Simulation summary

Task: estimate the PET-OMat-S (machine-learned potential) result for tetragonal La3Co2N6 (space group #139).
Answer: minimum optical phonon frequency ω_min at the Γ point (imaginary modes negative) 37.23 cm^-1

Q: What does HSE give for AuBSe2 (space group I-42d)?
A: The atomic volume is 18.8 Å³ per atom.

Q: What does HSE give for Ba2ZnF6 (space group I4/mmm) (-1% biaxial strain in the (110) plane)?
A: The theoretical direct gap Eg,dir is 8.050 eV, the E_strain is 1.044 meV/atom and the mean in-plane stress σ∥ (positive = tensile) is -0.852 GPa.

Task: estimate the GW (G0W0@r2SCAN) result for BeZnSeTe (space group R3m).
Answer: theoretical direct gap Eg,dir 2.893 eV

Task: estimate the rev-vdW-DF2 result for trigonal CuAl2GeO6 (space group #164).
Answer: net magnetization 0.11 μ_B/atom

Q: What does r²SCAN give for Sn3Si3C8 (space group R3m) (at 1.5 GPa)?
A: The atomic volume is 12.1 Å³ per atom.

Task: estimate the HSE result for monoclinic AuPTe (space group #8) (uniaxial ε_[010] = +2.4%, ε⊥ = 0).
Answer: electronic DOS in a window of about ±0.2 eV centered on the Fermi energy 0.210 states/eV per atom

Task: estimate the PBEsol+U result for BiFeO3 (space group P4mm).
Answer: net magnetization 0.00 μ_B/atom
Experimentally, BiFeO3 (perovskite) has a saturation moment per atom of 0.01 μB (in a saturating field, 5 K, weak ferromagnetism of canted antiferromagnet, epitaxial film, SQUID magnetometry).

Q: What does r²SCAN give for brookite TiO2 (space group Pbca)?
A: The directionally averaged hole effective mass (harmonic mean) is 1.502 m_0.
In experiments on TiO2 (anatase, I41/amd), the hole mass is 0.8 m_e.

Task: estimate the GGA-PBEsol result for trigonal Mg4Nb2O9 (space group #143).
Answer: ΔEf -2.73 eV per atom
As measured, Mg4Nb2O9 (P-3c1) has a formation enthalpy of -4424 kJ/mol (powder, DSC heat of reaction of MgO with Nb2O5).

Task: estimate the SevenNet-l3i5 (machine-learned potential) result for monoclinic CuPtCo2O4 (space group #10).
Answer: atomic volume 10.8 Å³ per atom

Task: estimate the TPSSh result for tetragonal NaSrHfNbO6 (space group #129) (remark: doubtful: it includes the strain energy of another functional's geometry).
Answer: relative energy vs. F-43m ordering 21.82 meV/atom

Q: What does EAM (force field) give for Fe2Pt3Ni2 (space group I4mm) (remark: doubtful: it relaxed to a cell whose proportions differ from the given one's by over 8%)?
A: The minimum optical phonon frequency ω_min at the Γ point (imaginary modes negative) is 64.85 cm^-1.

Task: estimate the SevenNet-0 (machine-learned potential) result for tetragonal ZrTiGe2O8 (space group #82) ((001)-plane biaxial strain: -1.2%).
Answer: atomic volume 10.2 Å³ per atom

Task: estimate the r2SCANh result for rhombohedral HgZn3S2Te2 (space group #160).
Answer: theoretical bandgap energy 0.27 eV

Q: What does LDA give for LiMgFeO3 (space group Imm2)?
A: The max. atomic spin moment ms is 3.692 Bohr magnetons.

Task: estimate the LDA result for MgHgSi2As4 (space group Aem2) (remark: doubtful: it includes the strain energy of another functional's geometry).
Answer: relative energy vs. I-4 ordering 37.25 meV/atom

Task: estimate the HSE result for tetragonal Cu5Al2 (space group #139) (pressure: 2.5 GPa).
Answer: theoretical bandgap energy 0.00 eV

Task: estimate the LDA result for trigonal VTi2Si3C6 (space group #156) (uniaxial ε_[11-20] = +2%, ε⊥ = 0).
Answer: theoretical bandgap energy 0.00 eV

Q: What does r²SCAN give for RuCo2CuAl4 (space group I4/mmm) (-0.75% biaxial strain in the (001) plane)?
A: The lattice parameter a is 3.916 Å, the c-axis lattice parameter is 12.62 Å, the crystal density is 6.700 g/cm^3, the mean nearest-neighbor separation is 2.450 Å, the minimum distance from Co to its nearest neighbors is 2.404 Å and the first-shell Co bond distance (max.) is 2.485 Å.

Q: What does SCAN give for CrVO4-type GaPO4 (remark: doubtful: it includes the strain energy of another functional's geometry)?
A: The ΔEf is -2.35 eV per atom.
Experimentally, GaPO4 (trigonal, P3121) has a formation enthalpy of -1413 kJ/mol, or -2.441 eV/atom.

Task: estimate the GGA-PBEsol result for trigonal Co3Pd2Ni3 (space group #156).
Answer: ΔEf 0.08 eV per atom

Task: estimate the MACE-MPA-0 (machine-learned potential) result for BiZnSbO (space group P4/nmm).
Answer: C44 17.81 GPa, Poisson's ratio (Hill) 0.377, aggregate compressional wave velocity VP 3.482 km s⁻¹, polycrystalline transverse sound velocity 1.548 km s⁻¹ and θD^el 190.4 K

Task: estimate the TPSS result for hexagonal Mo3InC2 (space group #194) (remark: doubtful: it includes the strain energy of another functional's geometry).
Answer: ΔEf -0.01 eV per atom

Q: What does r²SCAN give for tetragonal CsRbCd2Bi2 (space group #99)?
A: The ΔEf is -0.43 eV per atom.

Q: What does GGA-PBEsol give for Sc5Sb4Se (space group I4/m) (+1.5% uniaxial strain along [100])?
A: The theoretical bandgap energy is 0.00 eV.

Task: estimate the HSE result for rhombohedral CaPbF6 (space group #148) (remark: doubtful: it includes the strain energy of another functional's geometry).
Answer: ΔEf -2.64 eV per atom

Task: estimate the TPSS result for B2 TiRu (space group #221).
Answer: electronic DOS in a window of about ±0.2 eV centered on the Fermi energy 0.263 states/eV per atom and Fermi velocity averaged over the Fermi surface 6.831 10⁵ m/s

Q: What does r²SCAN give for tetragonal Ir8Li3ZnGe4 (space group #139) (remark: without LO-TO splitting)?
A: The highest phonon wavenumber at q = 0 (without LO–TO splitting) is 475 cm^-1.

Q: What does vdW-DF-cx give for monoclinic Cu2HgGeSe3Te (space group #8) (uniaxial strain ε = +3.6% along [010])?
A: The electronic DOS in a window of about ±0.2 eV centered on the Fermi energy is 0.079 states/eV per atom.

Q: What does r²SCAN give for monoclinic FeCo3Au3 (space group #8) (uniaxial strain ε = -3% along [100])?
A: The electronic DOS in a window of about ±0.2 eV centered on the Fermi energy is 0.526 states/eV per atom, the spin polarization near the Fermi level is -49.84 %, the max. atomic spin moment ms is 3.147 Bohr magnetons, the E_strain is 2.338 meV/atom and the axial stress under uniaxial loading (tensile positive) is -1.680 GPa.

Q: What does RS-DDH give for KNbO3 (space group Amm2)?
A: The theoretical bandgap energy is 3.88 eV.